r²SCANh gives EuWO4 (I41/a) an energy of formation of -2.8 eV per atom. B3LYP predicts that stannite Cu2CoSnS4 has a spin moment of Co of 2.47 μB. PBE0 predicts that SbSeI (Pnma, #62) has a highest phonon at Γ with LO-TO splitting of 235 cm⁻¹. r²SCAN+rVV10 predicts that B2 CuZn has a cohesive energy of 3.02 eV per atom. HSEsol predicts that AlBr3 (P21/c, #14) (remark: it relaxed far from the starting structure) has a calculated least direct gap of 5.47 eV. DFT (PBEsol) predicts that A15 Nb3Ir has a lattice constant a of 5.111 Å. Measurements on it find a = 5.135 Å (A15). LAK gives cubic Hf3N4 a bulk modulus of 219 GPa. Experiment gives it a bulk modulus of 227 GPa (powder, compression measurements). B3LYP predicts that CrSi (P213) has a spin moment of Cr of 2.90 μB. MS2 gives Ba4Ag3Ge20 (Pm-3n, #223) a lattice constant a of 10.782 Å. Measurements on it find a = 10.84 Å (diffraction). DFT (PBE) gives Be3Al2Si6O18 (P6/mcc) an electronic permittivity of 2.54. B3LYP predicts that CoB (Pnma, #62) has a calculated least direct gap of 0.47 eV. OFR2 predicts that β-Na2S2 has a lattice constant a of 4.421 Å and a lattice constant c of 10.090 Å. When it is measured, a = 4.494, c = 10.228 Å (X-ray rotation and powder photographs). hybrid DFT (HSE06) gives Ni2NbSn (Fm-3m) a volume of 14 Å³ per atom. Experiment gives it a volume of 14.74 Å³/atom (diffraction). hybrid DFT (HSE06) gives scheelite SrWO4 (I41/a, #88) a lattice constant c of 12.000 Å. In the lab, SrWO4 (I41/a) shows a = 5.4, c = 11.9 Å (tetragonal). revPBE predicts that Co3S4 (Fd-3m) has a lattice constant a of 9.404 Å. In the lab, it shows a = 9.43 Å (linnaeite). PBE+U predicts that LiNiPO4 (Pnma) (remark: the highest of several in any direction) has a LO phonon at Γ of 1127 cm⁻¹.